First-principles data

Sc3TaN4 (Cmmm) by OFR2 → E_form -2.0 eV atom⁻¹
AgMnInSe3 (P1) by r2SCAN (remark: doubtful) → hole eff. mass (directional harmonic avg.) 1.000 mₑ
Li3TaSe2Te2 (Cmm2) by PET-OMat-S (machine-learned potential) → mean atomic volume 34 Å^3/atom
Cd2HgZnTe4 (P3m1), under +4.5% shear between [0001] and [11-20] by r2SCAN (remark: without LO-TO splitting) → top zone-centre optical mode 177 cm^-1
Cu2O (Pn-3m), +4.5% shear strain between [110] and [001] by HSE06 (remark: without LO-TO splitting) → top zone-centre optical mode 631 cm^-1 [experimental value: unstrained Cu2O (cuprite, Pn-3m): highest zone-centre phonon 605 cm⁻¹ (single crystal, infrared reflectance with Kramers-Kronig transformation)]
WTiMoS6 (P3m1) by r2SCAN+D3(BJ) (remark: without LO-TO splitting) → top zone-centre optical mode 462 cm^-1
ZrMoSe3Te (P3m1) by TM (remark: doubtful: it includes the strain energy of another functional's geometry) → E_form -0.9 eV atom⁻¹
Mg4Se3O (P-43m), on the lattice of Mg4Te3O by r2SCAN0 → theoretical direct band gap 2.774 eV
CaGeP2 (I-42d) by r2SCAN → lowest zone-centre optic mode frequency (negative when imaginary) 62.09 cm^-1
CuPN2 (I-42d), biaxially strained by -0.8% in the (110) plane by CAM-B3LYP → theoretical bandgap energy 6.6 eV
In4BiSb3 (I4mm) by r2SCAN-L → mean atomic volume 30 Å^3/atom
SrCd2PtPb (I4mm) by MACE-MPA-0 (machine-learned potential) (remark: without LO-TO splitting) → top zone-centre optical mode 112 cm^-1
Li5NCl2 (R-3m) by r2SCAN → lattice parameter a 3.614 Å, unit-cell edge length c 28.43 Å, ρ 1.853 g cm⁻³, mean distance to the closest neighbouring atom 2.182 Å
Na2Li2CaP2 (R-3m) by HSE06 → bulk modulus B 39 GPa
MoNi (P4/nmm) by EAM (force field) (remark: doubtful: it relaxed to a cell whose proportions differ from the given one's by over 8%) → lowest zone-centre optic mode frequency (negative when imaginary) 147.1 cm^-1
CdZnSi2SbP3 (P1), pressure: 8 GPa by HSE06 → lowest zone-centre optic mode frequency (negative when imaginary) 59.96 cm^-1
W2InGaO8 (Imm2), pressure: 6 GPa by MACE-MPA-0 (machine-learned potential) (remark: without LO-TO splitting) → top zone-centre optical mode 754 cm^-1
CdHgSeTe (Pm), -1.6% uniaxial deformation along [001] by r2SCAN → lowest zone-centre optic mode frequency (negative when imaginary) 15.84 cm^-1
W2CSi (Pmn21) by r2SCAN+SOC → E_form 0.1 eV atom⁻¹
Nb2Pt3 (I4/mmm) by PBEsol → density of states within about 0.2 eV of the Fermi energy 0.546 states/eV per atom, isotropic shear modulus μ (Hill approximation) 115.5 GPa, VRH-averaged elastic modulus E 301.2 GPa, elastic tensor component C11 454.7 GPa, elastic tensor component C12 105.6 GPa, elastic tensor component C13 193.6 GPa
InGaAl4P2As4 (Cm), (100) in-plane biaxial strain of +3%, no out-of-plane cell relaxation by r2SCAN → strain energy 22.80 meV per atom, half-trace of the in-plane stress tensor (compression negative) 4.984 GPa
ScNaSe2 (R3m) by B3LYP → theoretical direct band gap 3.280 eV
Be3Cd3S5Se (P3m1) by HSE06 → theoretical direct band gap 2.396 eV
HfScCoNi (Amm2) by SevenNet-0 (machine-learned potential) → lowest zone-centre optic mode frequency (negative when imaginary) 81.71 cm^-1